Computed values

| crystal | space group | system | functional | remark | result | experiment |
|---|---|---|---|---|---|---|
| Cs2SnCl6 | P-3m1 | - | HISS | - | calculated E_gap 4.80 eV | Cs2SnCl6 (vacancy-ordered double perovskite, Fm-3m): band gap 3.9 eV |
| Te₄O₉ | R3̄, #148 | I incorporated on the Te sublattice (6-fold site), 1-in-8 replacement | CAM-B3LYP | - | calculated HOMO-LUMO energy gap ΔEHL 3.443 eV; total magnetic moment per cell 0.999 μ_B; maximum local spin moment 0.175 μ_B | - |
| MgInAl | I4mm, #107 | neutral Mg on the Al site, vs. pure elements, 27 atoms/cell | DFT-PBEsol | - | E_f -0.27 eV | - |
| RhPtPd₄ | - | (001)-oriented film, thickness ≈ 13 Å, indices referred to the ordered cell, Ag substituted for the outermost Pd | DFT-PBEsol | - | WF 4.77 eV | - |
| KAs₄O₆Br | P6/mmm, #191 | neutral Br self-interstitial, calculated in a cell of 36 atoms | r²SCAN+rVV10 | - | total magnetic moment per cell 1 μ_B; maximum local spin moment 0.390 μ_B | - |
| Co₂Ni₃Al₂ | C2/m, #12 | (100) facet, slab thickness = 7.5 Å | HISS | - | density of states within about 0.2 eV of the Fermi energy 0.270 states/eV per atom; spin polarization P close to the Fermi level -0.51 % | - |
| MgAg3Zn3 | P63/m | (0001) surface, 9.0 Å film | DFT-r2SCAN | - | surface energy σ 0.93 J m-2 | - |
| Ag₂MnF₆ | C2/m, #12 | - | PBEsol+U | - | calculated largest gap near EF 1.044 eV; calculated HOMO-LUMO energy gap ΔEHL 1.044 eV | - |
| Ta₇Mo | Pmmm, #47 | neutral Ta on the Mo site, 32-atom supercell, Mo-rich conditions | DFT-HSE06 | doubtful: it includes the strain energy of another functional's geometry | E_f 0.54 eV | - |
| Mg₂Cd₃S₃Te₂ | R3m, #160 | (112̄0) facet, slab thickness = 4.3 Å | DFT-PBEsol | - | surface energy σ 0.29 J m-2 | - |
| YAgSnTe₃ | P2₁/m, #11 | (100) facet, slab thickness = 8.5 Å | vdW-DF2 | doubtful: it includes the strain energy of another functional's geometry | surface energy σ 0.31 J m-2 | - |
| MgPt₅Al₂ | I4/mmm, #139 | (100) facet, slab thickness = 8.0 Å | HSE12 | - | calculated E_gap 0.00 eV | - |
| Rb₅AgAs₂ | R3̄m, #166 | Sn incorporated on the As sublattice, 1-in-8 replacement | B3PW91 | doubtful | calculated largest gap near EF 0.931 eV; calculated HOMO-LUMO energy gap ΔEHL 0.931 eV | - |
| HfZr2MoC4 | R3m | neutral Hf vacancy, 32-atom cell, from the pure elements | DFT-PBEsol | - | E_f 8.10 eV | - |
| chalcopyrite ZnGeP₂ | - | - | DFT-HSE06 | - | cell volume per atom 20.1 A^3/atom | volume 20.05 Å³/atom (diffraction) |
| SbS2 | C2/m | Bi substituting for Sb (site 2 of 2), 1 in 12 | rVV10 | - | substitutional energy -0.24 eV | - |
| La₂ScIr₄Sb₃ | C222, #21 | - | DFT-PBEsol | - | density of states within about 0.4 eV of the Fermi energy 0.607 states/eV per atom | - |
| Mg₂Pd₄Sn₃ | C2/m, #12 | (110) facet, slab thickness = 7.8 Å | HSE12 | - | calculated E_gap 0.00 eV | - |
| InSb₂Se | P1̄, #2 | (010) facet, slab thickness = 13.9 Å | DFT-r2SCAN | - | EA 3.92 eV | - |
| TaSn₂SSe₅ | Cm, #8 | two-dimensional crystal, 1-layer slab | BEEF-vdW | - | density of states within about 0.2 eV of the Fermi energy 0.188 states/eV per atom | - |
| spinel Sc₂CdS₄ | - | - | DFT-PBEsol | - | lattice parameter a 10.67 Å; mass per unit volume 3.612 g/cm3; ⟨dNN⟩ 2.519 Å; average distance d_avg from Cd to the 4 nearest atoms 2.501 Å | a = 10.733 Å (spinel) |
| CuAgCl₈ | C2, #5 | - | rev-vdW-DF2 | - | reflectance R at λ = 589 nm 10.31 %; real part of the complex refractive index at 589 nm 1.657; optical extinction coefficient at a wavelength of 589 nm 0.574; real part of the complex refractive index at 193 nm 2.292; optical extinction coefficient at a wavelength of 193 nm 0.298 | - |
| Y2C3N6 | R-3c | Bi substituting for Y, 1 in 8 | DFT-HSE06 | - | calculated largest gap near EF 4.445 eV; calculated HOMO-LUMO energy gap ΔEHL 4.445 eV | - |
| CaRu₄Sn₆ | I4̄2m, #121 | Al incorporated on the Sn sublattice (site 1 of 2), 1-in-18 replacement | DFT-HSE06 | - | density of states within about 0.4 eV of the Fermi energy 0.458 states/eV per atom | - |